{"formula": "LiZr3O", "sg": "Pm-3m", "xc": "DFT-r2SCAN", "mean atomic volume [Å³ per atom]": 18}
{"formula": "B6GeTa2Zr2", "sg": "P-6m2", "xc": "DFT-r2SCAN", "mean atomic volume [Å³ per atom]": 11}
{"formula": "MgO4Ti2", "sg": "P4_12_12", "xc": "DFT-r2SCAN", "mean atomic volume [Å³ per atom]": 11}
{"formula": "Be2Ni2OsPa", "sg": "Cmmm", "xc": "DFT (LDA)", "mean atomic volume [Å³ per atom]": 12}
{"formula": "c-BN", "xc": "DFT-r2SCAN", "mean atomic volume [Å³ per atom]": 6, "experiment": "volume 5.91 Å³/atom (diffraction)"}
{"formula": "Hf2ZrAlC2", "sg": "P63/mmc", "xc": "DFT-r2SCAN", "mean atomic volume [Å³ per atom]": 16}
{"formula": "Ga3Y", "sg": "P6_3/mmc", "xc": "DFT-r2SCAN", "mean atomic volume [Å³ per atom]": 19}
{"formula": "TaV2WB2", "sg": "Amm2", "xc": "DFT-r2SCAN", "mean atomic volume [Å³ per atom]": 12}
{"formula": "PbHfO4", "sg": "I41/a", "xc": "DFT-r2SCAN", "mean atomic volume [Å³ per atom]": 12}
{"formula": "B4MgMoNb2", "sg": "P3m1", "xc": "DFT-r2SCAN", "mean atomic volume [Å³ per atom]": 12}
{"formula": "Hf6CoSb2", "sg": "P-62m", "xc": "DFT-r2SCAN", "mean atomic volume [Å³ per atom]": 20}
{"formula": "O12PbSr4Ti3", "sg": "P2_1", "xc": "DFT-PBEsol", "mean atomic volume [Å³ per atom]": 12}
{"formula": "Hf9HgSn2", "sg": "P42/mmc", "xc": "DFT-r2SCAN", "mean atomic volume [Å³ per atom]": 21}
{"formula": "B2 TiCo", "sg": "Pm-3m", "xc": "DFT-r2SCAN", "mean atomic volume [Å³ per atom]": 13}
{"formula": "TiNb3V8B8C4", "sg": "Cmmm", "xc": "DFT-r2SCAN", "mean atomic volume [Å³ per atom]": 10}
{"formula": "ZrCoNi2Be2", "sg": "Cmmm", "xc": "DFT-r2SCAN", "mean atomic volume [Å³ per atom]": 11}
{"formula": "CRe2V2", "sg": "P-3m1", "xc": "DFT-r2SCAN", "mean atomic volume [Å³ per atom]": 12}
{"formula": "MoO12Te3", "sg": "P-1", "xc": "r2SCAN+rVV10", "mean atomic volume [Å³ per atom]": 12}
{"formula": "PV3", "sg": "I-4", "xc": "DFT-r2SCAN", "mean atomic volume [Å³ per atom]": 13}
{"formula": "NiPW", "sg": "P-62m", "xc": "DFT-r2SCAN", "mean atomic volume [Å³ per atom]": 12}
{"formula": "Al6HfNi6Ta5", "sg": "Cm", "xc": "DFT-r2SCAN", "mean atomic volume [Å³ per atom]": 14}
{"formula": "CoN", "sg": "F-43m", "xc": "DFT-r2SCAN", "mean atomic volume [Å³ per atom]": 10}
{"formula": "Ti2TaGeC2", "sg": "P63/mmc", "xc": "DFT-r2SCAN", "mean atomic volume [Å³ per atom]": 13}
{"formula": "B13CN", "sg": "P2_1/m", "xc": "r2SCAN+rVV10", "mean atomic volume [Å³ per atom]": 7}